Calculated properties

InScY2N4 (I-4m2) was studied in r²SCAN, where its volume equals 13.4 Å³/atom.
Na2O (P-3m1) was studied in LDA, where its computed band gap Eg equals 0.53 eV.
Within PET-OMat-S (machine-learned potential), CuBa2LiSb2 (P-6m2) is found to have a bulk modulus B0 of 37 GPa.
BiTi2Hf2Sb (I4mm) was studied in PBEsol, where its volume equals 20.2 Å³/atom.
PbNa2I4 (P2/m) was studied in r²SCAN, where its energy relative to the Cmmm ordering equals 38.92 meV per atom.
Within r²SCAN, MoTa4Si3 (I4/mcm) is found to have an enthalpy of formation of -0.58 eV atom⁻¹.
CuGdSi (P4/nmm) was studied in r²SCAN, where its total magnetic moment per atom equals 2.44 μB per atom. Experimentally, CuGdSi (AlB2 type, P6/mmm) has a saturation moment per atom of 2.3 μB.
Sn2GeSe3 (C2/c) was studied in vdW-DF-cx (remark: doubtful: it includes the strain energy of another functional's geometry), where its enthalpy of formation equals -0.41 eV atom⁻¹.
Within PBEsol, MnLiAgAsTe4 (I-4) is found to have an enthalpy of formation of -0.10 eV atom⁻¹.
HgCu2SiSeS2Te (Cm) (+3% axial strain along [001] at fixed cross-section) was studied in r²SCAN (remark: doubtful), where its hole conductivity effective mass (directional harmonic mean) equals 0.784 m0.
Within r2SCAN+rVV10, PdCoFe10 (C2/m) (-2% uniaxial strain parallel to [010]) is found to have a total magnetic moment per atom of 2.49 μB per atom.
Pt5Pd3Cr2 (Pm) (NM calculation) was studied in PBEsol, where its volume equals 14.1 Å³/atom.
AlB2-type CrB2 (P6/mmm) (+1% biaxial strain in the (0001) plane) was studied in AM05, where its volume equals 7.4 Å³/atom. Experiment gives unstrained CrB2 (P6/mmm) a volume of 7.82 Å³/atom (diffraction).
Within r²SCAN, Ga6PAs5 (C2) (+3% uniaxial strain along [100], other dimensions held) is found to have a hole conductivity effective mass (directional harmonic mean) of 0.147 m0, a strain energy per atom of 8.287 meV per atom and a σ_uniaxial (tensile > 0) of 3.870 GPa.
CoCu7 (P2/m) was studied in EAM (force field), where its VRH shear modulus G equals 51.20 GPa, its Hill Young's modulus EH equals 136.3 GPa, its νH equals 0.331, its speed of sound (longitudinal, polycrystalline) equals 4.772 km/s, its polycrystalline transverse sound velocity equals 2.397 km/s and its Debye temperature from elastic constants equals 352.2 K.
In3Na (Pm-3m) was studied in SevenNet-l3i5 (machine-learned potential), where its bulk modulus B0 equals 24 GPa.